First-principles data

TiRuCoGa [F-43m] by HSEsol (remark: without LO-TO splitting) -> top optical phonon 282 cm-1
Al2Te3 [Imm2] by r2SCAN -> density 4.432 g/cm³, mean distance to the nearest neighbour 2.597 Å, lattice constant a 4.195 Å, lattice constant b 12.68 Å, lattice constant c 6.150 Å, mean distance from the Te site to its first shell of neighbours 2.642 Å; vs expt.: Al2Te3 (hexagonal, P63mc): density = 4.5 g/cm³
RhPdCuAl [F-43m], under 6 GPa pressure by r2SCAN (remark: without LO-TO splitting) -> top optical phonon 303 cm-1
ordered ZrTaSi0.5Ge0.5 [Imma], +2% biaxial strain parallel to (001), zero out-of-plane strain by OFR2 -> density of states within about 0.4 eV of the Fermi level 0.462 states/eV per atom
Y3Fe2In [P4/mmm] by LDA (remark: doubtful: it includes the strain energy of another functional's geometry) -> energy of formation -0.08 eV/atom
Ta2NbWMo2 [Cmmm] by r²SCAN+SOC -> energy of formation -0.14 eV/atom
ordered In0.5Ga0.25Al0.25N [P3m1], cell parameters taken from Sc2GaAlN4 by HSE06 -> calculated smallest direct gap 1.798 eV
InGa2AlSb4 [I-4], +2% uniaxial strain along [110] by PBEsol -> lowest optical phonon at the zone centre (negative if imaginary) 48.65 cm⁻¹
Mn4Al3Si [P4/mmm], (001) plane strained biaxially by +0.75% by MACE-MPA-0 (machine-learned potential) (remark: doubtful: it relaxed to a cell whose proportions differ from the given one's by over 8%) -> energy relative to the unstrained cell 0.330 meV/atom, mean in-plane stress, positive in tension 0.525 GPa
Pd3Au [I4/mmm], at 2 GPa by r2SCAN -> change in volume -1.098 %
CuMg3Zn2 [Amm2], cell parameters taken from AgMg3Zn2 by r2SCAN -> mean distance to the nearest neighbour 2.755 Å, mean distance from the Cu site to its 12 nearest neighbours 2.887 Å
PbAgBi [P63mc], cell parameters taken from CdAgBi by PBEsol -> density of states within about 0.2 eV of the Fermi level 0.350 states/eV per atom
M'-type yttrium tantalate, (100) plane strained biaxially by -2% by CHGNet 0.3.0 (machine-learned potential) -> volume 12.4 Å³/atom; vs expt.: unstrained YTaO4 (P2/c): volume = 12.21 Å³/atom (diffraction)
TaNi2Cu [I-4m2], cell parameters taken from ZrNi2Cu by HSE12s -> density of states within about 0.2 eV of the Fermi level 0.379 states/eV per atom, spin polarisation near the Fermi level -1.90 %, largest spin moment on one atom 0.988 μB
A15 niobium metal by HSE06 -> calculated band gap 0.00 eV; vs expt.: Nb (phase not stated): band gap = 0 eV (a metal, no gap)
Nb3MoCo2 [Fmm2] by r2SCAN -> electron-phonon coupling constant λ 0.498, electrons' mean free path at 300 K 2.887 nm